Computed values

According to PBE0, KNaFeF4 [I4mm] (at 9 GPa) has a highest spin moment of any atom of 3.378 μ_B. According to DFT (PBE), ordered Sn₀.₅Ge₀.₅S [#160] has a formation enthalpy of -0.30 eV atom⁻¹. According to DFT (PBEsol), vanadium(III) oxyfluoride [#14] (+0.5% uniaxial strain along [001]) has a density of states within about 0.4 eV of the Fermi energy of 0.369 states/eV per atom, a near-E_F spin polarization of 99.56 %, a highest spin moment of any atom of 1.907 μ_B, an E_strain of 0.180 meV per atom and a uniaxial stress (tension positive) of 1.265 GPa. According to DFT-LDA, zirconium(IV) bromide [#13] (+3% biaxial strain in the (001) plane) has an E_strain of 4.603 meV per atom and a mean biaxial stress (tension positive) of 0.745 GPa. According to DFT (PBE), cerium monosilicide [#62] (-2% uniaxial strain along [010]) has an a of 8.259 Å, a cell length b of 3.811 Å, a lattice constant c of 5.857 Å, a calculated density of 6.060 g/cm^3, a mean nearest-neighbour (NN) spacing of 2.738 Å and a smallest first-neighbour distance of cerium of 3.024 Å. In experiments on CeSi (Pnma), a = 8.301, b = 3.966, c = 5.965 Å (295 K, neutron powder diffraction, on the paper's own axes). In experiments on unstrained CeSi (Pnma), the density is 5.67 g/cm³ (X-ray density). At the DFT (PBEsol) level, C54 titanium disilicide [#70] (+1.5% uniaxial strain along [010]) shows a V/N of 14.0 A^3/atom. In experiments on unstrained TiSi2 (Fddd), the volume is 14.14 Å³/atom (diffraction). At the PBE+U level, Bi₃Fe₂O₇ [#9] shows a V/N of 14.4 A^3/atom. According to r2SCAN meta-GGA, LuAu2In [Fm-3m] (-1.5% biaxial strain in the (001) plane) has a calculated density of 14.07 g/cm^3, a mean nearest-neighbour (NN) spacing of 2.971 Å, a smallest first-neighbour distance of gold of 2.971 Å, a longest Au bond length in the first coordination shell of 2.971 Å and a strain component in the direction normal to (001) of 2.605 %. According to HSE06@PBE, RbLiNb2O6 [R3] has a calculated E_g^dir of 5.963 eV. According to DFT (PBE), AlLaO₆ScY [#146] has a Debye temperature derived from elastic moduli of 498.2 K. According to DFT-LDA, CaSeO4 [P6222] has an effective mass of electrons of 0.54 mₑ. According to DFT-LDA, sudburyite (PdSb) [P63/mmc] (on the lattice of TiSb) has a density of states within about 0.2 eV of the Fermi energy of 0.457 states/eV per atom and a mean Fermi velocity ⟨v_F⟩ of 8.184 10⁵ m/s. According to DFT (PBEsol), cubic perovskite CaO₃V has a V/N of 10.6 A^3/atom. At the PET-OMat-S (machine-learned potential) level, ordered Hf₀.₅Ti₀.₅B [#11] (-1% biaxial strain in the (001) plane) shows an E_strain of 3.250 meV per atom and a mean biaxial stress (tension positive) of -4.486 GPa. At the DFT (PBEsol) level, Au₂Hf [#139] shows a calculated density of 17.73 g/cm^3, a mean nearest-neighbour (NN) spacing of 2.869 Å, an a of 3.518 Å, a lattice constant c of 8.664 Å and an average distance from the Hf site to its 10 nearest neighbors of 2.881 Å. Experimentally, it has a = 3.52 Å (MoSi2 type). At the r2SCAN meta-GGA level, TiAl [P-6m2] (-1% biaxial strain in the (0001) plane) shows a calculated E_g of 0.00 eV. Experimentally, unstrained TiAl (phase not stated) has a band gap of 0 eV (metallic, no gap).